Simulation summary

thortveitite-type In2Si2O7, uniaxial strain ∥ [010]: -2.4%
functional: DFT (PBEsol)
remark: without LO-TO splitting
top optical phonon: 1115 cm-1
measured: unstrained In2Si2O7 (C2/m): highest zone-centre phonon 1175 cm⁻¹ (infrared spectroscopy)

Sr2LaTaO6 (#148)
functional: r2SCAN meta-GGA
mean electron mass: 0.72 m_e

Hf2Nb3Mo (#65)
functional: r2SCAN meta-GGA
volume: 19 Å³/atom

LaHf2Cu3In6 (#12)
functional: DFT (PBEsol)
bulk modulus: 88 GPa

BiSeCl (P63mc)
functional: SCAN+rVV10
calculated smallest direct gap: 1.467 eV

Sr2MgSe3 (#71)
functional: LAK
onset of strong absorption (10 per μm): 3.864 eV
reflectance at 589 nm: 16.40 %
refractive index at 589 nm: 2.361
extinction coefficient at 589 nm: 0.000
refractive index at 193 nm: 2.562
extinction coefficient at 193 nm: 1.613

In3Al2P4Sb (#160)
functional: DFT-LDA
remark: doubtful: it includes the strain energy of another functional's geometry
energy of formation: -0.3 eV/atom

Sr2Mg2PdPtSi4 (#21)
functional: HSE06 hybrid DFT
volume: 20 Å³/atom

CaCuO2 (P4/mmm)
functional: r2SCAN meta-GGA
energy of formation: -2.0 eV/atom

RbKNaSb (#186)
functional: DFT-LDA
elastic Debye temperature: 183.3 K

B3 BeTe, sheared by +2.25% between the [110] and [001] axes
functional: DFT (PBEsol)
remark: without LO-TO splitting
top optical phonon: 479 cm-1
measured: BeTe (F-43m): highest zone-centre phonon 461 cm⁻¹ (film, Raman scattering)

ordered In0.75Al0.25P (#160)
functional: DFT (PBEsol)
volume: 24 Å³/atom

CuAl2-type Fe2B, under 8 GPa pressure
functional: HSE12s
remark: doubtful
volume: 9 Å³/atom
measured: Fe2B (I4/mcm) at ambient pressure: volume 9.24 Å³/atom (diffraction)

Lu2SbTe (#160), same cell size and shape as Y2SbTe
functional: HSE06 hybrid DFT
calculated band gap: 0.0 eV

Zr2Zn2Al3In (#69)
functional: DFT-LDA
remark: doubtful: it includes the strain energy of another functional's geometry
energy of mixing from ZrZnAl2 and ZrZnIn2 in the P4/mmm structure: 19.19 meV/atom

Cu2CdSiTe3Se (#8)
functional: DFT (PBEsol)
remark: doubtful: the gap is so narrow that the bands may be inverted
mean electron mass: 0.05 m_e

LiScPt (#11)
functional: r2SCAN+SOC
volume: 17 Å³/atom

Tl2SnMg2Te4 (#12)
functional: r2SCAN meta-GGA
volume: 34 Å³/atom

Ba4N2FI (#166)
functional: r2SCAN+SOC
energy of formation: -1.6 eV/atom

K3RbCl4F4 (#38)
functional: HSE06 hybrid DFT
density: 2.462 g/cm³
mean distance to the nearest neighbour: 2.392 Å
lattice constant a: 5.467 Å
lattice constant b: 5.466 Å
lattice constant c: 18.99 Å
mean distance from Rb to its 5 nearest neighbours: 2.770 Å

SrNiRuGe2 (#119)
functional: MACE-MPA-0 (machine-learned potential)
lowest optical phonon at the zone centre (negative if imaginary): 107.3 cm⁻¹

HfSb2 (I4/mmm)
functional: HSE06 hybrid DFT
density of states within about 0.2 eV of the Fermi level: 0.351 states/eV per atom
mean Fermi velocity: 9.512 10⁵ m/s

FeSe (#194)
functional: DFT (PBEsol)
volume: 15 Å³/atom
measured: volume 17.02 Å³/atom (diffraction)

Zn6SnO8 (Fm-3m)
functional: PBEsol+U
static permittivity: 21